## cubic SrTiO3 (Pm-3m)
MACE-MPA-0+D3(BJ) (machine-learned potential) results
mean atomic volume: 12.0 Å^3/atom
observed: volume = 11.91 Å³/atom (diffraction)

## Rb2NaCrF6 (Fm-3m), (110) surface, 8.9 Å film
HISS results
ionization potential (IP): 8.07 eV